Simulation summary

PET-OMAD-S (machine-learned potential) run on tetragonal Pd2LaSi2 (No. 139) (remark: without LO-TO splitting) finished: ω_max(Γ) = 359 cm-1
DFT (PBEsol) run on AgNa3O2 (R-3m) (remark: without LO-TO splitting) finished: ω_max(Γ) = 510 cm-1
WC run on tetragonal InKSe2 (No. 115) (remark: without LO-TO splitting) finished: ω_max(Γ) = 218 cm-1
MACE-MPA-0 (machine-learned potential) run on orthorhombic Ga2SiO5 (No. 62) (remark: without LO-TO splitting) finished: ω_max(Γ) = 1074 cm-1
MACE-MPA-0 (machine-learned potential) run on monoclinic Ge2Sb2SeTe4 (No. 8) (remark: without LO-TO splitting) finished: ω_max(Γ) = 156 cm-1
DFT (PBEsol) run on 2H-ZnS (remark: without LO-TO splitting) finished: ω_max(Γ) = 336 cm-1; vs observed: ZnS (F-43m): highest zone-centre phonon 277 cm⁻¹ (Raman scattering at room temperature)
MACE-MPA-0 (machine-learned potential) run on monoclinic ordered Ba0.5Sr0.5Sn0.75Si1.25 (No. 8) (remark: without LO-TO splitting) finished: ω_max(Γ) = 303 cm-1
AM05 run on orthorhombic ordered Ge0.5Sn0.5O2 (No. 65) (remark: without LO-TO splitting) finished: ω_max(Γ) = 753 cm-1
DFT (PBE) run on tetragonal GaCuSeTe (No. 123) (remark: without LO-TO splitting) finished: ω_max(Γ) = 172 cm-1
DFT (PBE) run on rhombohedral ordered ZnS0.5Te0.5 (No. 160), under uniaxial strain of +1.5% in the [0001] direction (remark: without LO-TO splitting) finished: ω_max(Γ) = 275 cm-1
rigid-ion Morse (force field) run on Ba2ZrSnO6 (P4/mmm) (remark: without LO-TO splitting) finished: ω_max(Γ) = 839 cm-1
SevenNet-l3i5 (machine-learned potential) run on tetragonal Al2YLaO6 (No. 123) (remark: without LO-TO splitting) finished: ω_max(Γ) = 751 cm-1